{"compound": "ScTiCo2", "space_group": "Fm-3m", "method": "DFT-r2SCAN", "calculated band gap [eV]": 0.00}
{"compound": "CsKIBr", "space_group": "Pmma", "method": "DFT-PBE", "calculated band gap [eV]": 3.70}
{"compound": "Fe2O3", "space_group": "C2/c", "expt.": "Fe2O3 (maghemite (γ)): saturation moment per atom 0.5 μB", "method": "HSE06+D3", "magnetic moment [μB per atom]": 0.00}
{"compound": "MnAs2O7", "space_group": "C2", "method": "r2SCAN+U", "calculated band gap [eV]": 1.83}
{"compound": "LaTaO4", "space_group": "Cmc21", "method": "DD-r2SCANH with spin-orbit coupling", "calculated band gap [eV]": 5.64}
{"compound": "rutile PdO2", "method": "DFT-PBE", "calculated band gap [eV]": 0.00}
{"compound": "Hg3Te2Br2", "space_group": "C2", "method": "r2SCAN with spin-orbit coupling", "Rashba coefficient of the conduction edge in r2SCAN [eV Å]": 0.37, "share of the conduction edge's spins on one axis in r2SCAN [%]": 78, "overall share of the conduction edge's spins on one axis in r2SCAN [%]": 71, "valley splitting of the valence edge in r2SCAN [meV]": 0.000}
{"compound": "Fe3Ni3Ge2", "space_group": "P-4m2", "method": "DFT-r2SCAN", "magnetic moment [μB per atom]": 1.15}
{"compound": "ThMnSi", "space_group": "P4/nmm", "method": "DFT-r2SCAN", "formation energy [eV per atom]": -0.56}
{"compound": "EuGaF5", "space_group": "P21", "method": "DFT-PBEsol", "energy to lift an f electron into the empty bands, in the Hubbard-I limit [eV]": 4.2}
{"compound": "YFe2O4", "space_group": "P21/m", "method": "r2SCAN+U", "largest atomic moment [μB]": 3.82, "magnetisation [T]": 0.00, "lead of parallel spins over the best other order [meV per magnetic atom]": -61}
{"compound": "K2BeO2", "space_group": "P21/c", "method": "DFT-r2SCAN", "volume [Å³ per atom]": 15.9}
{"compound": "LiNiPdF6", "space_group": "P42nm", "method": "DFT-r2SCAN", "largest atomic moment [μB]": 1.69, "magnetisation [T]": 0.12}
{"compound": "InTeF7", "space_group": "P-1", "method": "r2SCAN+rVV10", "calculated band gap [eV]": 4.95}
{"compound": "V3RuP4", "space_group": "Cmce", "method": "DFT-PBE", "formation energy [eV per atom]": -0.74}
{"compound": "Cu3Cl4", "space_group": "I-42m", "method": "r2SCAN+rVV10", "remark": "the magnetic order is undecided", "largest atomic moment [μB]": 0.25, "magnetisation [T]": 0.08, "size of the spin polarisation at Fermi level [%]": 81, "lead of parallel spins over the best other order [meV per magnetic atom]": 4}
{"compound": "PaNS", "space_group": "P4/nmm", "method": "DFT-r2SCAN", "formation energy [eV per atom]": -2.12}
{"compound": "Na2YScO4", "space_group": "I-4m2", "method": "DFT-r2SCAN", "volume [Å³ per atom]": 12.4}
{"compound": "FeTiI4", "space_group": "P-3m1", "method": "r2SCAN+U+rVV10", "density [g/cm³]": 5.08, "energy above competing phases [meV/atom]": 9}
{"compound": "K6BiH2I", "space_group": "Fm-3m", "method": "DD-RSH-CAM with spin-orbit coupling", "calculated band gap [eV]": 2.22}
{"compound": "NaEuSe2", "space_group": "R-3m", "method": "DFT-r2SCAN", "formation energy [eV per atom]": -1.70}
{"compound": "Mn3Ru3GeAs2", "space_group": "P-62m", "method": "DFT-r2SCAN", "formation energy [eV per atom]": -0.40}
{"compound": "ThGeO4", "space_group": "I41/amd", "method": "DFT-HSE06", "calculated least direct gap [eV]": 5.94}
{"compound": "VP2O7", "space_group": "P21", "expt.": "volume 12.38 Å³/atom (diffraction)", "method": "DFT-PBE", "volume [Å³ per atom]": 13.1}